Calculated properties

1. orthorhombic ZnGeN2 (space group Pna21, #33), temperature: 300: r²SCAN lattice thermal conductivity along the most conductive direction at 300 K (BTE, r2SCAN) 67.84 W m⁻¹ K⁻¹, average lattice thermal conductivity κ_L at 300 K without isotope scattering (Boltzmann transport equation, r2SCAN) 69.48 W m⁻¹ K⁻¹, 4-phonon to total scattering rate ratio for heat-carrying modes (phonon BTE, r2SCAN, 300 K) 3.8 %, thermal-conductivity-weighted median phonon mean free path at 300 K from r2SCAN BTE calculations 460.4 nm, lattice thermal conductivity κ_a at 300 K from r2SCAN BTE calculations 62.44 W m⁻¹ K⁻¹, lattice contribution to the thermal conductivity along b at 300 K (Boltzmann transport, r2SCAN meta-GGA) 62.99 W m⁻¹ K⁻¹
2. Y8ZnHf7N16 (space group R-3m): r²SCAN volume per atom 12.9 Å³/atom
3. Au3Si4P4H (space group R3m, #160), gap: HSE06: Meep, on r2SCAN with the gap of HSE06 mask-induced best-focus difference between two pitches 6.3 nm, image contrast of the mask's dense lines 93.9 %
4. NaHoSe2 (space group R-3m), carriers: electrons: full matrix elements in PBEsol, on HSE06's bands mobility of electrons from a full-matrix-element calculation 51 cm2/V·s
5. Ge3Ir2Te3 (space group R-3): r2SCAN+rVV10 E_form -0.36 eV per atom
6. Y2BC2 (space group I4/mmm), (110) surface: PBEsol work function 2.77 eV
7. NaPbP (space group P63mc, #186), (10-13) facet: r2SCAN+rVV10 (remark: may be polar) surface energy per unit area 0.64 J m⁻²
8. BeAl2SiO6 (space group P21/c, #14): r²SCAN shear elastic modulus 141 GPa, Young's modulus 346 GPa
9. D1a WNi4: r²SCAN r2SCAN square-wire resistivity ρ (w = 8 nm, T = 300 K) 28.3 μΩ·cm
10. Cu3Ti2Ta2O12 (space group Pn-3, #201), gap: own, wavelength: 193, period: 100, width: 30, height: 150: Meep, on r2SCAN with the gap of r2SCANh extinction ratio of the wire-grid polariser at a wavelength of 193 nm 41.5 dB, pass-axis transmittance of the wire grid at 193 nm 29 %
11. YFeB2 (space group Pnma, #62), (1 0 1) facet: r²SCAN work function 2.66 eV
12. Li2PtGe2 (space group I41/amd, #141), spin-orbit: if heavy: Eliashberg theory (on r2SCAN's linear response, with PBEsol's spin-orbit correction) clean-limit coherence length (r2SCAN, with any SOC correction) 524 nm, spread of the SC gap Δ(k) over the FS (r2SCAN, incl. any SOC correction) 27 %, λ × mean-squared phonon energy from r2SCAN (SOC correction included, if any) 204 meV²
13. Ni2TaAl (space group Fm-3m, #225): phonons alone in r2SCAN, at 300 K electronic mean free path ℓ at T = 300 K calculated with r²SCAN 2.2 nm
14. Bi3Fe2GaO9 (space group Cc, #9): r2SCAN+U (remark: without LO-TO splitting) highest phonon wavenumber at q = 0 (without LO–TO splitting) 667 cm⁻¹
15. Ba2BiAlTe3Se2 (space group Pnma): r²SCAN mass density 5.56 g/cm^3, decomposition energy (negative if stable) 37 meV per atom, crystal binding energy relative to isolated atoms 3.76 eV per atom
16. La2GaGe2 (space group C2/m, #12), (0 0 1) facet: r²SCAN work function 3.77 eV
17. PtSnO4 (space group Pnma), temperature: 300: r²SCAN lattice thermal conductivity along the most conductive direction at 300 K (BTE, r2SCAN) 84.35 W m⁻¹ K⁻¹, average lattice thermal conductivity κ_L at 300 K without isotope scattering (Boltzmann transport equation, r2SCAN) 40.43 W m⁻¹ K⁻¹, 4-phonon to total scattering rate ratio for heat-carrying modes (phonon BTE, r2SCAN, 300 K) 4.0 %, thermal-conductivity-weighted median phonon mean free path at 300 K from r2SCAN BTE calculations 106.2 nm, lattice thermal conductivity κ_a at 300 K from r2SCAN BTE calculations 25.67 W m⁻¹ K⁻¹, lattice contribution to the thermal conductivity along b at 300 K (Boltzmann transport, r2SCAN meta-GGA) 84.35 W m⁻¹ K⁻¹
18. Ra8Hg4Sn3Bi (space group Pm-3m, #221): r²SCAN logarithmic moment ω_log of the Eliashberg spectral function at the r2SCAN level 5.3 meV, λ_ep⟨(ħω)²⟩ 11 meV²
19. BeO (space group Pnma), (001) surface: r2SCAN+rVV10 ionization potential (IP) 6.49 eV
20. GaGe2SbTe6 (space group P-31c, #163): strained cells' stresses (r2SCAN+rVV10) P-wave modulus (AMSET input) 48 GPa
21. AuBr (space group F-43m, #216): r2SCAN's bands fitted to HSE06's (with spin-orbit coupling) signed HSE06+SOC energy gap of the underlying bands (negative = overlap) 0.30 eV
22. CaCl2-type CaBr2 (space group Pnnm): HSE06 volume per atom 33.7 Å³/atom; vs lab value: volume = 32.74 Å³/atom (diffraction)
23. Sm6CrO12 (space group R-3): r²SCAN E_form -3.27 eV per atom
24. Fe2Cu (space group I4/mmm, #139): r²SCAN theoretical E_gap 0.00 eV